First-principles data

WAu5 (space group Cmmm)
functional: HISS
near-Fermi-level density of states (DOS, window half-width ≈ 0.2 eV): 0.403 states/eV per atom

Au2Sb3 (space group P6_3/mmc, #194)
functional: mBEEF
near-Fermi-level density of states (DOS, window half-width ≈ 0.2 eV): 0.464 states/eV per atom

tetragonal CHN, under an applied pressure of 1 GPa
functional: PBEsol+D3
remark: doubtful
average electron effective mass: 1.20 m0

BeCu2PbSe4 (space group Ama2, #40)
functional: GGA-PBEsol
E_form: -0.3 eV/atom

CuSbF6 (space group P-3m1)
functional: GGA-PBEsol
D_calc: 3.564 g/cc
mean NN distance: 1.913 angstrom
lattice parameter a: 5.658 angstrom
unit cell dimension c: 15.09 angstrom

YMn2Ga2 (space group P4/nmm, #129)
functional: r²SCAN
spin polarization near E_F: -7.19 %
highest spin magnetic moment among all atomic sites: 3.696 Bohr magnetons

beta-indium(II) selenide, under biaxial strain of -1% in the (0001) plane
functional: PBEsol0
calculated minimum vertical band gap: 1.873 eV
measured: unstrained InSe (P63/mmc): band gap 1.34 eV (12 K, photoluminescence)

ThRhAs (space group P4/nmm, #129)
functional: r²SCAN
cell volume per atom: 23 Å^3/atom

α-cesium lead trichloride
functional: LDA
remark: doubtful: the result may owe much to the strain of another method's geometry
calculated VBM–CBM gap: 1.9 eV

HfSi5N8 (space group F-43m, #216)
functional: SevenNet-0+D3(BJ) (machine-learned potential)
E_form: -1.1 eV/atom

Al3SbAs2 (space group P-3m1), P3m1 order with 33% unlike pairs
functional: TPSS
remark: doubtful: it includes the strain energy of another functional's geometry
total energy with respect to the P-3m1 configuration with 33% unlike-atom pairs: 2.979 meV per atom

V2Se3 (space group P-31c, #163)
functional: r²SCAN
D_calc: 5.521 g/cc
mean NN distance: 2.505 angstrom
lattice parameter a: 6.345 angstrom
unit cell dimension c: 11.69 angstrom
average distance from the V site to its 6 nearest neighbors: 2.562 angstrom

Na2TaNbO6 (space group R3)
functional: r²SCAN
E_form: -2.8 eV/atom

U4B3C5 (space group Pmm2, #25), +3.6% axial strain in the [100] direction
functional: GGA-PBEsol
cell volume per atom: 11 Å^3/atom

Mg2Zn5STe6 (space group Cm, #8)
functional: GGA-PBEsol
average electron effective mass: 0.13 m0

Tl2ZnF4 (space group I4/mmm, #139), under biaxial strain of +2% in the (001) plane
functional: HSE
calculated minimum vertical band gap: 5.020 eV
median optical transition energy E_med: 8.795 eV
elastic strain energy: 2.220 meV per atom
mean in-plane normal stress in the tension-positive convention: 1.183 GPa